compound & symmetry & theory & remark & result & lab value \\
\hline
Pt2Al3 & P-3m1 & HSE06+D3 & - & mean atomic volume 15.3 A^3/atom & - \\
fcc Pt & - & B3LYP & - & Pt spin moment 0.56 Bohr magnetons & - \\
2H-MoSe2 & P63/mmc, no. 194 & r2SCAN+D3 & - & lattice parameter a 3.301 angstrom; c 13.013 angstrom & a = 3.288 Å (2H) \\
L21 Ru2TiSn & - & DFT (r2SCAN) & - & atomisation energy per atom 5.78 eV/atom & - \\
fluorite CdF2 & - & revPBE & - & transverse optical phonon frequency at the Γ point 174 cm⁻¹ & zone-centre TO phonon = 200 cm⁻¹ (fluorite, far-IR reflectance) \\
rhombohedral As & - & optB88-vdW & - & bulk modulus 40 GPa & bulk modulus = 63.1 GPa (298 K) \\
Bi2Ge3O9 & P63/m & BEEF-vdW & - & elastic modulus C33 59.8 GPa; elastic modulus C44 24.5 GPa; elastic modulus C66 37.9 GPa & - \\
rock-salt RbCl & Fm-3m & HSEsol & - & lattice parameter a 6.539 angstrom & a = 6.54 Å (rock salt, 298 K) \\
α-Na3AlF6 & - & r2SCAN+D3 & of the electrons alone, at long wavelengths & optical index n 1.36; Δn 0.00147 & refractive index = 1.338, size of the birefringence = 0.001 (cryolite, single crystal, at 589 nm) \\
Sn2P2Se6 & P21/c, no. 14 & revPBE & it relaxed far from the starting structure & mean atomic volume 29.8 A^3/atom & volume = 25.25 Å³/atom (diffraction) \\
ScCl3 & R-3 & vdW-DF2 & - & lattice parameter a 6.509 angstrom; c 17.910 angstrom & a = 6.39, c = 17.82 Å (DO5) \\
chalcopyrite-type ZnSnSb2 & - & r2SCAN+D4 & - & calculated smallest direct gap 0.24 eV & band gap = 0.4 eV (chalcopyrite) \\
ZnSeO3 & Pbca, no. 61 & vdW-DF-cx & - & mean atomic volume 13.3 A^3/atom & volume = 13.40 Å³/atom (diffraction) \\
CePt2 & Fd-3m & LAK & - & mean atomic volume 20.5 A^3/atom & - \\
KEuSiS4 & P21, no. 4 & PBE0 & - & mean atomic volume 25.9 A^3/atom & volume = 24.64 Å³/atom (170 K, diffraction) \\
tetragonal BaO2 & I4/mmm & DFT-PBEsol & - & static k value 16.1 & static permittivity = 10.7 (C11, at 2 MHz) \\
Nb3Br8 & R-3m, no. 166 & DFT (r2SCAN) & the highest of several in any direction; with PBEsol+U's ε∞ & LO phonon frequency at Γ 299 cm⁻¹ & - \\
Cs2TlAgBr6 & Fm-3m, no. 225 & BLYP & - & calculated band gap 0.00 eV & band gap = 0.95 eV \\
spinel HgCr2S4 & - & revTPSS & - & Cr spin moment 2.70 Bohr magnetons & ordered moment = 2.7 μB (for Cr, 1.5 K, neutron powder diffraction) \\
wurtzite CdSe & P63mc, no. 186 & revPBE+D3 & - & static k value 10.3 & static permittivity = 10 (hexagonal) \\
scheelite-type SrWO4 & - & B3LYP & - & static k value 8.9 & static permittivity = 8.1 (scheelite, ceramic, microwave frequency) \\
β-HfB2O5 & - & DFT (r2SCAN) & - & shear modulus (isotropic average) 149 GPa; Young's modulus of a randomly oriented polycrystal 371 GPa; elastic modulus C11 425 GPa; elastic modulus C12 148 GPa; elastic modulus C13 112 GPa; elastic modulus C33 464 GPa & - \\
In4(P2S6)3 & P21/c, no. 14 & vdW-DF-cx & - & mean atomic volume 22.2 A^3/atom & volume = 22.39 Å³/atom (diffraction) \\
monoclinic WO3 & P21/c & DFT-PBE & - & formation energy from the elements -2.17 eV/atom & formation enthalpy = -201.45 kcal/mol (298 K, yellow form) \\